With AM05, we obtain for Nb$_2$FeBa$_3$O$_9$ (P$\bar{3}$m1) a N(E) within ~0.4 eV of E$_F$ of 0.190 states/eV per atom, a spin polarization near the Fermi level of -99.40 % and a maximum spin magnetic moment on a single atom of 3.603 μB.
With MACE-MPA-0 (machine-learned potential), we obtain for GaNi$_5$P (P4/mmm) (in the unit cell of Pd$_5$GaP) an incompressibility of 19 GPa.
With vdW-DF2, we obtain for NbCu7 (Fm-3m) (remark: doubtful: the run may have ended in a false, metastable or unconverged electronic or spin state) a N(E) within ~0.2 eV of E$_F$ of 1.009 states/eV per atom and a maximum spin magnetic moment on a single atom of 0.000 μB.
Calculations on AuCs$_2$Sb (Cmcm) with PBEsol+D3(BJ) (remark: doubtful: it relaxed to a cell whose proportions differ from the given one's by over 8%) yield a lowest Γ-point phonon frequency excluding acoustic modes (imaginary reported as negative) of 27.44 cm-1.
Calculations on VTiGe$_2$ (Pmm2) (+1.5% (100) biaxial strain) with DFT-r2SCAN yield a cell length a of 2.873 Å, a b-axis length of 4.163 Å, a lattice parameter c of 5.118 Å, a density of 6.620 g/cm³, a mean nearest-neighbour distance of 2.666 Å and a shortest bond length from V to its first coordination sphere of 2.655 Å.
Calculations on CuAgB2Se4 (I-4) (+0.5% biaxial strain in the (001) plane) with PET-MAD-S 1.6 (machine-learned potential) yield a volume of 18 Å3/atom.
With DFT (LDA), we obtain for ordered Si$_{0.5}$Ge$_{0.5}$ (P3m1) an average electron effective mass of 0.27 m_0.
With HISS+SOC, we obtain for C$_{16}$H$_{12}$N$_2$O$_8$PtS$_4$ (P$\bar{1}$) (under 8 GPa) a calculated electronic band gap of 2.1 eV.
Calculations on CsK2Ag3C6 (C2/m) (lattice fixed to that of RbK2Ag3C6) with DFT-HSE06 yield a calculated smallest valence-to-conduction band gap at the same k-point of 3.668 eV and a hole effective mass (harmonic mean over directions) of 0.974 m_0.
With r2SCAN+D4, we obtain for GaSCl (Amm2) (+1.5% biaxial strain in the (001) plane, other dimensions held) a hole effective mass (harmonic mean over directions) of 1.765 m_0, a strain energy of 2.351 meV atom⁻¹ and a mean in-plane normal stress in the tension-positive convention of 1.136 GPa.
Calculations on Pt$_3$CrS$_8$ (C2/m) with rev-vdW-DF2 yield an enthalpy of formation of -0.5 eV atom⁻¹.
Calculations on Rh4CuAl3 (Pmmm) (at 3 GPa) with DFT-r2SCAN yield a maximum first-shell Rh–neighbour separation r$_{max}$ of 2.981 Å and a relative volume variation of -1.353 %.
With PBEsol+DMFT, we obtain for Ta7Ni (I4/mmm) a maximum dynamically screened moment of a d shell in the paramagnetic state of 0.042 μB, a largest instantaneous d-shell moment m$_{inst}$ of 1.083 μB and a quasiparticle mass renormalisation of 1.025.
Calculations on NiCoPt$_4$ (P4/nmm) (+1.5% [110]/[001] shear strain) with DFT-HSE06 yield a net magnetic moment μ of 0.7 μB per atom.
With BEEF-vdW, we obtain for Zn$_4$Cd$_2$MgTe$_7$ (R3m) (+1.5% (0001) biaxial strain) a calculated electronic band gap of 0.9 eV.
With r2SCAN+rVV10, we obtain for SbI$_3$ (P$\bar{3}$1m) a volume of 41 Å3/atom. As measured, SbI3 (R-3) has a volume of 42.20 Å³/atom (diffraction).
Calculations on VTaCu$_6$Te$_8$ (P$\bar{4}$m2) with MACE-MPA-0 (machine-learned potential) (remark: without LO-TO splitting) yield a highest-frequency Γ mode without LO–TO splitting of 271 cm-1.
With r2SCAN+D3(BJ), we obtain for Zr$_3$TiS$_4$Se$_4$ (P3m1) a density of 4.570 g/cm³, a mean nearest-neighbour distance of 2.537 Å, a cell length a of 7.337 Å, a lattice parameter c of 5.968 Å and an average Ti-site bond length (6 nearest neighbors) of 2.519 Å.
Calculations on Cu$_4$Ti$_3$SiGe (P$\bar{6}$) with PET-OMAD-S (machine-learned potential) yield a C$_{44}$ of 93.36 GPa, a Poisson's ratio (Voigt–Reuss–Hill average) of 0.285, a longitudinal wave velocity of the polycrystalline aggregate of 5.942 km s⁻¹, a speed of sound (shear waves, polycrystal) of 3.258 km s⁻¹ and a Debye temperature from elastic constants of 453.8 K.
Calculations on Ba3InO (Pm-3m) with WC yield an incompressibility of 39 GPa.
With DFT-PBEsol, we obtain for AlZn$_4$Zr$_5$ (P4/mmm) a lowest Γ-point phonon frequency excluding acoustic modes (imaginary reported as negative) of 59.64 cm-1.
Calculations on Ga$_2$Co (P4/mmm) with DFT (LDA) yield a N(E) within ~0.2 eV of E$_F$ of 0.531 states/eV per atom and an avg. Fermi velocity v$_F$ of 5.527 10⁵ m/s.
With SevenNet-0 (machine-learned potential), we obtain for Cu$_3$YB$_2$ (P6/mmm) an arithmetic mean of the Voigt and Reuss shear moduli of 69.33 GPa, a VRH Young's modulus of 185.3 GPa, a C$_{11}$ of 242.7 GPa, a C$_{12}$ of 113.5 GPa, a C$_{13}$ of 175.8 GPa and a C$_{33}$ of 373.6 GPa.
Calculations on AlRh$_2$Ti (Fm$\bar{3}$m) with rVV10 yield a N(E) within ~0.2 eV of E$_F$ of 0.885 states/eV per atom, an avg. Fermi velocity v$_F$ of 2.452 10⁵ m/s, a C$_{11}$ of 179.8 GPa, a C$_{12}$ of 197.3 GPa and a C$_{44}$ of 91.05 GPa.
Calculations on Fe6GaTl (P4/mmm) with CHGNet 0.3.0 (machine-learned potential) (remark: doubtful: it relaxed to a cell whose proportions differ from the given one's by over 8%) yield a volume of 13 Å3/atom.
Calculations on PtCu5In4 (P3m1) with MACE-MPA-0 (machine-learned potential) (remark: without LO-TO splitting) yield a highest-frequency Γ mode without LO–TO splitting of 229 cm-1.
Calculations on V$_2$KS$_2$O (P4/mmm) (+1.6% (001) biaxial strain) with DFT (LDA) yield a net magnetic moment μ of 0.0 μB per atom.
With DFT-r2SCAN, we obtain for Co$_2$BaSi (P6$_3$/mmc) (-3.6% (0001) biaxial strain) a net magnetic moment μ of 0.8 μB per atom.
With revTPSS, we obtain for C$_{24}$H$_{14}$N$_2$O$_2$Te$_2$ (P2$_1$/c) (remark: doubtful) a hole effective mass (harmonic mean over directions) of 4.471 m_0.
With MACE-MPA-0 (machine-learned potential), we obtain for GaCuHf (P$\bar{6}$2m) a C$_{44}$ of 80.69 GPa, a Poisson's ratio (Voigt–Reuss–Hill average) of 0.302, a longitudinal wave velocity of the polycrystalline aggregate of 4.318 km s⁻¹, a speed of sound (shear waves, polycrystal) of 2.300 km s⁻¹ and a Debye temperature from elastic constants of 302.8 K.
With DFT-r2SCAN, we obtain for BaLaFeTaO6 (I-4) a spin polarization near the Fermi level of -100 %.
Calculations on ZnSnPb$_2$S$_4$ (Pm) with DFT-HSE06 yield a volume of 29 Å3/atom.